Calculated properties

| Compound | Space group | System | experiment | Functional | Remark | Magnetic moment [μB per atom] |
|---|---|---|---|---|---|---|
| CsCl-type TiCo | - | - | - | LDA | - | 0.00 |
| Cu2NiMoO6 | R3 | - | - | LDA+U | - | 0.40 |
| V2SnO6 | P-31m | ferromagnetic configuration | - | LAK | - | 0.22 |
| double perovskite LiLa2RuO6 | - | +2% uniaxial deformation along [100], cell otherwise fixed | - | GGA-PBEsol | - | 0.30 |
| Ta5WFe4 | P4/mmm | P = 3 GPa | - | HSE06 | - | 0.49 |
| FeIr3 | P63/mmc | - | - | r²SCAN | not the ground state | 0.83 |
| Pb2Cr3As2O2 | I-4m2 | - | - | GGA-PBEsol | - | 0.38 |
| Co4Cu3 | I4/mmm | - | - | GGA-PBEsol | - | 0.85 |
| Cr3Ru | Pm-3n | on the lattice of Cr3Co | - | GGA-PBEsol | - | 0.00 |
| MnAgCu2 | R-3m | P = 15 GPa | - | GGA-PBEsol | - | 0.00 |
| inverse Heusler Fe2CoSi | - | under biaxial strain of +3% in the (001) plane | unstrained Fe2CoSi (inverse Heusler Xa (Hg2CuTi type), F-43m): saturation moment per atom 1.248 μB | r²SCAN | - | 1.39 |
| Mn4Pd8MgInBi2 | C2/m | - | - | HISS | - | 1.19 |
| MnPd2Zn | Fm-3m | - | - | TM | - | 1.10 |
| FeCu12In3 | P4/mmm | +1.5% [100] uniaxial strain | - | HSE06 | doubtful: the run may have ended in a false, metastable or unconverged electronic or spin state | 0.18 |
| FeB2 | P6/mmm | fixed AlB2 cell | - | HSE06 | - | 1.20 |
| Fe3CoPdMn | P3m1 | - | - | r²SCAN | - | 2.40 |
| Cu2CoAl3 | P4/mmm | - | - | LDA | - | 0.04 |
| USn | R-3m | - | - | SOGGA | - | 0.95 |
| Gd2CN2O2 | P-3m1 | under biaxial strain of +1.6% in the (0001) plane | - | HSE06 | - | 2.00 |
| LuCoGaO4 | Cm | P = 3 GPa | - | Hartree-Fock | - | 0.00 |
| Eu3HgSTe3 | R3m | - | - | SCAN+rVV10 | - | 2.62 |
| TiAg8 | I4/mmm | - | - | HSE12 | - | 0.22 |
| Ca3HfMn2O9 | P-3m1 | - | - | rSCAN | - | 0.00 |
| CuAs2O6 | P-1 | -1.6% [010] uniaxial strain | - | rev-vdW-DF2 | - | 0.11 |